When Hf1 N2 O1 Zr1 in I4mm, tetragonal (+1.5% uniaxial strain along [110]) is calculated with DFT-LDA, the strain energy per atom is 2.791 meV/atom and the uniaxial stress (tension positive) is 3.539 GPa. When Mo2 S7 Se1 W2 in P3m1, trigonal (-1.5% biaxial strain in the (0001) plane) is calculated with r²SCAN+D3(BJ), the strain energy per atom is 7.729 meV/atom and the ⟨σ<sub>∥</sub>⟩ (tension positive) is -4.638 GPa. We ran r2SCAN meta-GGA on In1 Ni4 Sn7 in Amm2, orthorhombic and found that its formation energy per atom is -0.05 eV atom⁻¹. When C4 Mo2 Nb1 Ti1 in Pmm2, orthorhombic is calculated with DFT-LDA, the mean density of states in a window of roughly ±0.2 eV centred on E<sub>F</sub> is 0.414 states/eV per atom. We ran HSE06 hybrid DFT on Au2 Na4 P1 Sb1 in Amm2, orthorhombic and found that its atomic volume is 24.0 Å³/atom. We ran DFT (PBEsol) on Mg6 O1 S3 Se2 in P1, triclinic and found that its formation energy per atom is -1.50 eV atom⁻¹. When LaCuO3 in R-3c is calculated with HSE06 hybrid DFT (remark: without LO-TO splitting), the top zone-centre optical mode is 591 cm-1. When Mo1 O3 Sr1 in C2/m, monoclinic is calculated with HSE06 hybrid DFT (remark: doubtful), the mean density of states in a window of roughly ±0.4 eV centred on E<sub>F</sub> is 0.301 states/eV per atom. When Sb3Se2 in R-3m (-1.2% biaxial strain in the (0001) plane) is calculated with r2SCAN meta-GGA, the atomic volume is 28.2 Å³/atom. We ran SevenNet-l3i5 (machine-learned potential) on Lu1 O3 Sc1 in P-6m2, hexagonal and found that its K<sub>0</sub> is 138 GPa. We ran DFT (PBEsol) on Al3 Pd2 Y1 in P6/mmm, hexagonal (-1.5% biaxial strain in the (10-10) plane) and found that its mean density of states in a window of roughly ±0.2 eV centred on E<sub>F</sub> is 0.421 states/eV per atom, its strain energy per atom is 6.529 meV/atom and its ⟨σ<sub>∥</sub>⟩ (tension positive) is -3.978 GPa. When VZn5 in Cmmm is calculated with LDA+SOC, the mean density of states in a window of roughly ±0.2 eV centred on E<sub>F</sub> is 0.455 states/eV per atom. We ran TM on H2 Te1 Zr1 in R-3m, rhombohedral (remark: doubtful: it includes the strain energy of another functional's geometry) and found that its formation energy per atom is -0.69 eV atom⁻¹. We ran WC on Cd1 Hg2 Se3 in P3m1, trigonal and found that its calculated electronic band gap is 0.00 eV. We ran HSE06 hybrid DFT on H1 Na1 Pb1 in P2<sub>1</sub>/m, monoclinic and found that its formation energy per atom is -0.06 eV atom⁻¹. As measured, unstrained Ge1 N2 Zn1 (Pna21) has a band gap of 3.2 eV (powder, diffuse reflectance at room temperature). We ran PBE0 on Ge1 N2 Zn1 in I-42d, tetragonal (+0.5% biaxial strain in the (001) plane) and found that its calculated electronic band gap is 3.63 eV. We ran DFT-LDA on Cd3 Mg1 Se2 Te2 in Cmm2, orthorhombic and found that its atomic volume is 29.4 Å³/atom. We ran MACE-MPA-0+D3(BJ) (machine-learned potential) on Ca1 O6 Se1 Zn2 in R3, rhombohedral and found that its elastic modulus C<sub>44</sub> is 54.42 GPa, its isotropic Poisson ratio (VRH) is 0.334, its v<sub>L</sub> (polycrystal) is 6.400 km s⁻¹, its aggregate shear-wave velocity V<sub>S</sub> is 3.196 km s⁻¹ and its elastic-constant Debye temperature T<sub>D</sub> is 476.4 K. We ran PET-OMat-S (machine-learned potential) on Hg4 Se3 Te1 in P-43m, cubic and found that its formation energy per atom is -0.18 eV atom⁻¹. We ran PET-OMAD-S (machine-learned potential) on Bi1 In4 P2 Sb1 in P-4m2, tetragonal and found that its elastic modulus C<sub>44</sub> is 25.57 GPa, its isotropic Poisson ratio (VRH) is 0.321, its v<sub>L</sub> (polycrystal) is 3.572 km s⁻¹, its aggregate shear-wave velocity V<sub>S</sub> is 1.836 km s⁻¹ and its elastic-constant Debye temperature T<sub>D</sub> is 196.2 K. When LaSc2In2N5 in C2/m (on the lattice of YSc2In2N5) is calculated with HSE06 hybrid DFT, the calculated electronic band gap is 2.35 eV. We ran PBEsol0 on ZrTiS4 in P-3m1 and found that its calculated electronic band gap is 1.63 eV. We ran MACE-MPA-0+D3(BJ) (machine-learned potential) on K1 Rb3 Se4 Zn2 in Cm, monoclinic and found that its aggregate shear-wave velocity V<sub>S</sub> is 1.358 km s⁻¹ and its elastic-constant Debye temperature T<sub>D</sub> is 145.4 K. When Mg1 Pb1 S1 Se1 in C2/m, monoclinic is calculated with evGW0@r²SCAN, the calculated smallest direct gap is 2.880 eV.